Calculated properties

With GGA-PBEsol, we obtain for the (11-20) surface of YAl2Si2 (P-3m1) (4.2 Å film) a surface energy per unit area of 1.19 J/m^2.
Calculations on the Br$_\text{Si}^{0}$ defect in Sr$_{4}$SiIBr$_{3}$ (No. 215) (36-atom simulation cell, with respect to the elemental phases) with revPBE (remark: doubtful: it includes the strain energy of another functional's geometry) yield a formation enthalpy of -2.30 eV.
Calculations on HfZrO$_{4}$ (No. 47) with GGA-PBEsol yield a volume of 12.5 Å³ per atom.
Calculations on the (100) Ga$_{3}$Al$_{2}$As$_{5}$ surface (No. 44) (slab thickness = 6.1 Å) with DFT-LDA yield a conduction band minimum below the vacuum level of 4.93 eV.
With GGA-PBE, we obtain for VW$_{2}$N$_{3}$ (No. 38) a density of states N(E) averaged over approximately E$_{F}$ ± 0.2 eV of 0.516 states/eV per atom, a modulus of rigidity (Hill average) of 203.4 GPa, a Young's modulus (Voigt–Reuss–Hill average) of 512.3 GPa, a polycrystalline Poisson's ratio ν (Hill average) of 0.259, an aggregate compressional wave velocity V$_{P}$ of 6.938 km s⁻¹ and a polycrystalline shear wave velocity of 3.956 km s⁻¹.
Calculations on the (110) Sc$_{3}$Al$_{2}$N$_{5}$ surface (No. 139) (slab thickness = 4.3 Å) with PET-MAD-S 1.6+D3(BJ) (machine-learned potential) yield a surface energy per unit area of 1.56 J/m^2.
Calculations on B$_{6}$N$_{3}$Sb$_{2}$P (No. 157) with r²SCAN+SOC (remark: doubtful: the cell and its end members may not have kept one structure) yield a ΔH$_{mix}$ relative to B$_{2}$NP (P3m1) and B$_{2}$NSb (P3m1) of 51.13 meV/atom.
With GGA-PBEsol, we obtain for YScAl2N4 (Pmm2) an average electron effective mass of 0.34 mₑ.
With WC, we obtain for the V$_\text{Ni}^{0}$ defect in B20 NiSi (No. 198) (Ni-rich case, periodic cell with 32 atoms) (remark: doubtful: it includes the strain energy of another functional's geometry) a formation enthalpy of 1.21 eV.
With BLYP, we obtain for a neutral Mn vacancy in AuMnSn (F-43m) (24-atom cell) a density of states N(E) averaged over approximately E$_{F}$ ± 0.4 eV of 0.390 states/eV per atom, a spin polarization P close to the Fermi level of 4.10 %, a total magnetic moment per cell of 26.85 μB and a largest on-site spin moment of 3.846 μB.
Calculations on the (0001) hexagonal close-packed Zn surface (slab thickness = 7.4 Å) with GGA-PBEsol yield a work function Φ of 4.40 eV. As measured, it has a work function of 4.26 eV ((0001) face, photoelectric).
Calculations on the (10-11) surface of IrPd (R-3m) (7.1 Å film) with GGA-PBE yield a ⟨d$_{NN}$⟩ of 2.660 Å, a film thickness (nucleus to nucleus) of 6.487 Å and a closest atom–atom distance of 2.606 Å.
Calculations on the Ge$_\text{Si}$ defect (site 3 of 4) in Pt$_{3}$PdSi$_{4}$ (No. 6) (1-in-16 replacement) with PET-OMat-S (machine-learned potential) yield a substitution energy of 0.39 eV.
Calculations on GaSb with GGA-PBEsol yield a compression modulus of 51 GPa. As measured, it has a bulk modulus of 56 GPa (zincblende).
Calculations on the (0001) surface of beta-Sn3N4 (P63/m) (5.2 Å film) with GGA-PBEsol (remark: doubtful: the cell's symmetry or starting geometry may have kept it from a lower structure) yield a ⟨d$_{NN}$⟩ of 2.011 Å, a film thickness (nucleus to nucleus) of 4.790 Å and a closest atom–atom distance of 1.941 Å.
With GFN1-xTB (tight binding), we obtain for the Sb$_\text{Se}$ defect (site 2 of 4) in MoSSe (No. 6) (1-in-8 replacement) a theoretical widest DOS gap near the Fermi level E$_{F}$ of 0.748 eV and a theoretical highest occupied to lowest unoccupied eigenvalue gap of 0.000 eV. When MoSSe (P3m1) is measured, the optical gap is 1.68 eV (film, 1 layer, photoluminescence).
With SevenNet-0 (machine-learned potential), we obtain for the (110) CrB$_{4}$ surface (No. 71) (slab thickness = 7.2 Å) a surface energy per unit area of 2.40 J/m^2.
With PET-OMat-S (machine-learned potential), we obtain for the V$_\text{Si}^{0}$ defect in C54 TiSi$_{2}$ (No. 70) (Ti-rich case, periodic cell with 36 atoms) a formation enthalpy of 1.29 eV.
With GGA-PBEsol, we obtain for the (11-20) surface of Cd5S2SeTe2 (R3m) (8.7 Å film) a conduction band minimum below the vacuum level of 4.18 eV.
With DFT-LDA, we obtain for the (001) surface of MoAlB MAB phase (Cmcm) (4.6 Å film) (remark: doubtful: it includes the strain energy of another functional's geometry) a surface energy per unit area of 3.11 J/m^2.
With GGA-PBEsol, we obtain for Rh a polycrystalline Poisson's ratio ν (Hill average) of 0.254, an aggregate compressional wave velocity V$_{P}$ of 6.468 km s⁻¹, a polycrystalline shear wave velocity of 3.712 km s⁻¹ and a Θ$_{D}$ (elastic) of 515.7 K. When it is measured, the Poisson's ratio is 0.26 (fcc, 293 K), the longitudinal speed of sound is 6190 m/s, the transverse speed of sound is 3470 m/s and the Debye temperature is 512 K (compiled low-temperature limit).
Calculations on the Ge$_\text{As}$ defect (site 3 of 8) in As$_{4}$P (No. 8) (1-in-24 replacement) with DFT-LDA yield a density of states N(E) averaged over approximately E$_{F}$ ± 0.4 eV of 0.160 states/eV per atom.
Calculations on the (100) surface of Pt2Si (I4/mmm) (9.8 Å film) with GGA-PBEsol yield a work function Φ of 5.30 eV. Experiment gives Pt2Si (I4/mmm) a work function of 5.6 eV.
Calculations on the (0001) C40 TaGe$_{2}$ surface (slab thickness = 6.8 Å) with GGA-PBE yield a work function Φ of 4.33 eV.
Calculations on the (11-20) surface of CoFe (R-3m) (8.7 Å film) with GGA-PBE yield a work function Φ of 3.48 eV.
Calculations on LiBC$_{5}$ (No. 38) with GGA-PBE yield a density of states N(E) averaged over approximately E$_{F}$ ± 0.4 eV of 0.024 states/eV per atom, a modulus of rigidity (Hill average) of 93.47 GPa and a Young's modulus (Voigt–Reuss–Hill average) of 227.3 GPa.
With r²SCAN+rVV10, we obtain for the V$_\text{Ti}^{0}$ defect in Ti$_{2}$SiGe (No. 12) (periodic cell with 28 atoms) a density of states N(E) averaged over approximately E$_{F}$ ± 0.4 eV of 0.606 states/eV per atom.
With GGA-PBEsol, we obtain for InAlO$_{3}$ (No. 161) a lattice constant a of 5.146 Å, a c of 13.31 Å, a density of 6.193 g/cc, a ⟨d$_{NN}$⟩ of 1.933 Å and a mean nearest-neighbour (NN) distance of indium for a coordination number of 6 of 2.195 Å.
Calculations on PdPtAsI (R3m) with PBE+D3(BJ) yield a density of states N(E) averaged over approximately E$_{F}$ ± 0.2 eV of 0.422 states/eV per atom and an average v$_{F}$ of 5.680 10⁵ m/s.
Calculations on the (11$\bar{2}$0) CdSnAs$_{2}$ surface (No. 166) (slab thickness = 4.0 Å) with GGA-PBEsol yield a conduction band minimum below the vacuum level of 3.95 eV. Measurements on CdSnAs2 (I-42d) find an electron affinity of 4.9 eV.
With r²SCAN+rVV10, we obtain for an isolated sheet of BiSbSe$_{3}$ (No. 160) (1L nanosheet) (remark: doubtful) a conduction band minimum below the vacuum level of 4.95 eV.
With PET-MAD-S 1.6 (machine-learned potential), we obtain for Ga$_{2}$Al$_{2}$AsP$_{3}$ (No. 42) a volume of 21.0 Å³ per atom.